PdSe2 [P21/c, no. 14], at p = 2 GPa by vdW-DF3-opt2 => volume 20 A^3/atom; vs measured: PdSe2 (Pbca) at ambient pressure: volume = 21.20 Å³/atom (diffraction)